As measured, Cr2As (P4/nmm) has an ordered moment of 0.4 μB (Cu2Sb type, for Cr, site M(I)).
Task: estimate the DFT (r2SCAN) result for Cr₂As (P4/nmm).
Answer: maximum spin moment within an atomic sphere 3.34 μB

Measurements on CuFeO2 (R-3m) find an ordered moment of 4.4 μB (for Fe, by neutron diffraction).
Task: estimate the r2SCAN+U result for 3R-cuprous ferrite.
Answer: maximum spin moment within an atomic sphere 3.99 μB

Task: estimate the r2SCAN+U+rVV10 result for NaTl3MnCl6 (R-3c).
Answer: maximum spin moment within an atomic sphere 4.49 μB, splitting between spin-up and spin-down bands averaged over the top 1 eV of filled states 0.017 eV, average spin splitting in the lowest 1 eV of unoccupied states 0.019 eV and energy of the most stable non-altermagnetic spin configuration with respect to the most stable altermagnetic one -0.1 meV per magnetic atom

Q: What does DFT (r2SCAN) give for orthorhombic Ti₃Sn?
A: The maximum spin moment within an atomic sphere is 0.91 μB.

Task: estimate the DFT (r2SCAN) result for Sr₃CuIrO₆ (C2/c).
Answer: maximum spin moment within an atomic sphere 0.59 μB, splitting between spin-up and spin-down bands averaged over the top 1 eV of filled states 0.024 eV, average spin splitting in the lowest 1 eV of unoccupied states 0.016 eV and energy of the most stable non-altermagnetic spin configuration with respect to the most stable altermagnetic one -0.1 meV per magnetic atom

Task: estimate the DFT (r2SCAN) result for FeIr₂ (C2/m).
Answer: maximum spin moment within an atomic sphere 3.11 μB

Q: What does DFT (r2SCAN) give for VNi₇As₂ (I4/mmm)?
A: The maximum spin moment within an atomic sphere is 0.73 μB.

In the lab, Mn2As (P4/nmm) shows an ordered moment of 3.5 μB (tetragonal, for Mn, 290 K, Mn II site).
Q: What does DFT (r2SCAN) give for dimanganese arsenide (Mn₂As) (P4/nmm)?
A: The maximum spin moment within an atomic sphere is 3.99 μB.

Task: estimate the DFT (r2SCAN) result for Sr₂MnPd₄Ge₃ (P4̄m2).
Answer: maximum spin moment within an atomic sphere 4.10 μB

Task: estimate the r2SCAN+U result for Zn₂Mn(AsO₄)₂ (P1̄).
Answer: maximum spin moment within an atomic sphere 4.14 μB

Q: What does DFT (r2SCAN) give for Mn₈Co (I4/mmm)?
A: The maximum spin moment within an atomic sphere is 3.77 μB.

Task: estimate the DFT (r2SCAN) result for La₃NiFeS₇ (P6₃).
Answer: maximum spin moment within an atomic sphere 3.52 μB, splitting between spin-up and spin-down bands averaged over the top 1 eV of filled states 0.023 eV, average spin splitting in the lowest 1 eV of unoccupied states 0.008 eV and energy of the most stable non-altermagnetic spin configuration with respect to the most stable altermagnetic one 8.1 meV per magnetic atom

Task: estimate the DFT (r2SCAN) result for Fe3RuIr12 (P4/mmm).
Answer: maximum spin moment within an atomic sphere 3.26 μB

Q: What does DFT (r2SCAN) give for MgZr5Zn3 (P63/mcm)?
A: The maximum spin moment within an atomic sphere is 0.57 μB, the splitting between spin-up and spin-down bands averaged over the top 1 eV of filled states is 0.034 eV, the average spin splitting in the lowest 1 eV of unoccupied states is 0.034 eV, the maximum spin polarisation of the current is 0.0 % and the energy of the most stable non-altermagnetic spin configuration with respect to the most stable altermagnetic one is 17 meV per magnetic atom.

Q: What does r2SCAN+U give for Li₅WBr₈ (Cmmm)?
A: The maximum spin moment within an atomic sphere is 2.11 μB.

Q: What does DFT (r2SCAN) give for LaMn5P3 (Cmcm)?
A: The maximum spin moment within an atomic sphere is 3.22 μB, the splitting between spin-up and spin-down bands averaged over the top 1 eV of filled states is 0.021 eV, the average spin splitting in the lowest 1 eV of unoccupied states is 0.021 eV, the maximum spin polarisation of the current is 15 % and the energy of the most stable non-altermagnetic spin configuration with respect to the most stable altermagnetic one is 2.0 meV per magnetic atom.